Simulation summary

orthorhombic Pb₂NbTiO₆ (Pmm2, no. 25) | MACE-MPA-0 (machine-learned potential) (remark: without LO-TO splitting) | top zone-centre optical mode: 566 cm⁻¹
TiCuAl4 (Cmme) | EAM (force field) (remark: doubtful: it relaxed to a cell whose proportions differ from the given one's by over 8%; without LO-TO splitting) | top zone-centre optical mode: 349 cm⁻¹
tetragonal NbZrC₂ (P4/mmm, no. 123) | LDA (remark: without LO-TO splitting) | top zone-centre optical mode: 636 cm⁻¹
monoclinic TiMoCo₂Si₂ (P2₁/m, no. 11) | PET-OMat-S (machine-learned potential) (remark: without LO-TO splitting) | top zone-centre optical mode: 435 cm⁻¹
cubic AlSb (F-43m, no. 216) | PBEsol (remark: without LO-TO splitting) | top zone-centre optical mode: 312 cm⁻¹; vs expt.: highest zone-centre phonon 319 cm⁻¹ (infrared reststrahlen reflectivity)
trigonal Mg₂CdPAs (P3m1, no. 156), under biaxial strain of +1.2% in the (0001) plane | PBE (remark: without LO-TO splitting) | top zone-centre optical mode: 275 cm⁻¹
trigonal Ga₈Se₅S₃ (P3m1, no. 156) | MACE-MPA-0+D3(BJ) (machine-learned potential) (remark: without LO-TO splitting) | top zone-centre optical mode: 329 cm⁻¹
1T-Li₂MnO₂, under uniaxial strain of +1.5% in the [0001] direction, other dimensions fixed | SevenNet-l3i5 (machine-learned potential) (remark: without LO-TO splitting) | top zone-centre optical mode: 538 cm⁻¹